Calculated properties

AlPS4 [P-42c, No. 112] by rev-vdW-DF2 → V/N 24 Å^3/atom; vs measured: AlPS4 (P222): volume 23.99 Å³/atom (diffraction)